PBEsol gives GaIn3N4 in Pm-3m a volume per atom of 12 Å3/atom.
r2SCAN predicts that IrF4 in Fdd2 has a volume per atom of 13 Å3/atom.
PET-OMat-S (machine-learned potential) predicts that PdSn3 in Cmce (+2% (100) biaxial strain) has a volume per atom of 24 Å3/atom. When unstrained PdSn3 (Cmce) is measured, the volume is 22.60 Å³/atom (diffraction).
HISS+SOC gives AuHfNi4 in F-43m a volume per atom of 13 Å3/atom.
optB88-vdW gives rock-salt gallium telluride (at 4 gigapascals) a volume per atom of 24 Å3/atom. Experimentally, GaTe (C2/m) at ambient pressure has a volume of 29.94 Å³/atom (diffraction).
PBEsol gives Nb3Ta10 in P-1 (at 3 gigapascals) a volume per atom of 17 Å3/atom.
PET-OMAD-S (machine-learned potential) predicts that Hf2Mn2Si4VZr in Cm (+1.6% uniaxial strain parallel to [010]) has a volume per atom of 15 Å3/atom.
r2SCAN gives C2NbTa in P-6m2 (at 10 gigapascals) a volume per atom of 11 Å3/atom.
r2SCAN+rVV10 gives O5Ru4 in Cmcm a volume per atom of 10 Å3/atom.
rVV10 predicts that C18H10F3NO6S4 in P-1 (at 1 gigapascals) has a volume per atom of 11 Å3/atom. In experiments on C18H10F3NO6S4 (P-1) at ambient pressure, the volume is 11.74 Å³/atom (300 K, diffraction).
bond-order (force field) predicts that wurtzite CdTe in P63mc (-1.6% biaxial strain in the (10-10) plane) has a volume per atom of 33 Å3/atom. When unstrained CdTe (F-43m) is measured, the volume is 34.01 Å³/atom (diffraction).
PBEsol predicts that B2Ga5P4Sb3 in R3m has a volume per atom of 21 Å3/atom.
PBEsol gives AuSe2Sr in C2/m (remark: doubtful: the cells may differ in a second way, such as a distortion that only some of them made, so their differences needn't come from the stated change) a volume per atom of 25 Å3/atom.
r2SCAN gives Ta3WAl12 in Immm (+2% biaxial strain in the (001) plane) a volume per atom of 16 Å3/atom.
LDA predicts that HgZnSSe in R3m has a volume per atom of 23 Å3/atom.
r2SCAN predicts that monoclinic barium bismuthate in C2/m (+3% uniaxial strain parallel to [001]) has a volume per atom of 17 Å3/atom. In the lab, unstrained BaBiO3 (C2/m) shows a volume of 16.35 Å³/atom (diffraction).
MACE-MPA-0 (machine-learned potential) predicts that Br3InMg in Pnma has a volume per atom of 32 Å3/atom. When it is measured, the volume is 28.69 Å³/atom (diffraction).
BLYP predicts that CuGaHg2S4 in I-42m has a volume per atom of 24 Å3/atom.
PET-OMAD-S (machine-learned potential) predicts that LiAgCu4Ga2S8 in Amm2 has a volume per atom of 18 Å3/atom.
r2SCAN+rVV10 gives C7H5Br2NO2 in P-1 (+1% uniaxial strain parallel to [010]) a volume per atom of 12 Å3/atom. As measured, unstrained C7H5Br2NO2 (P-1) has a volume of 12.35 Å³/atom (293 K, diffraction).
PET-OMat-S (machine-learned potential) gives Zr2PtCo3Si4 in P-4m2 a volume per atom of 14 Å3/atom.
MS-B86bl predicts that C2SiTi6 in P-6 has a volume per atom of 13 Å3/atom.
vdW-DF2 predicts that Bi2Hg in P-3m1 has a volume per atom of 38 Å3/atom.
LDA predicts that Co2RuSi4 in R-3m has a volume per atom of 13 Å3/atom.